Calculated properties

- InCuPdTi in F4̄3m: MACE-MPA-0 (machine-learned potential) volume 16.1 Å³ per atom
- CoTiAs in Pnma: r²SCAN volume 13.3 Å³ per atom
- weissbergite (TlSbS2) in P-1: PBEsol volume 25.7 Å³ per atom [experiment: volume 26.66 Å³/atom (diffraction)]
- GaCrTa₆ in Pm3̄: MACE-MPA-0 (machine-learned potential) volume 16.9 Å³ per atom
- SnPd₂Ti in I4/mmm: PET-OMat-S (machine-learned potential) volume 16.9 Å³ per atom
- ZnCdMgSe₃ in Imm2: PET-OMat-S (machine-learned potential) volume 26.7 Å³ per atom
- In₄Pt₁₆Ce₃La in P4̄3m: r²SCAN volume 18.6 Å³ per atom
- Cs2Rb2Na4Se3S in I4mm: MACE-MPA-0 (machine-learned potential) volume 32.4 Å³ per atom
- RuNiSrGe₂ in F222: HSEsol volume 17.8 Å³ per atom
- RbO₄Br in Pnma: PBEsol volume 18.3 Å³ per atom
- Li4SO in P4/mmm: AM05 volume 11.6 Å³ per atom
- ordered AlAs₀.₅Sb₀.₅ in R3̄m: r²SCAN volume 20.8 Å³ per atom
- BiCaO₂I in Cmcm: MACE-MPA-0+D3(BJ) (machine-learned potential) volume 21.2 Å³ per atom
- Ni₈Sb in I4/mmm: PBEsol volume 11.2 Å³ per atom
- molybdenum dioxide in Fm3̄m: r2SCAN+D3(BJ)-ATM volume 9.9 Å³ per atom [experiment: MoO2 (P21/c): volume 10.96 Å³/atom (diffraction)]
- ordered Mg₀.₂Cd₀.₈Te in R3m: HSE06 volume 35.0 Å³ per atom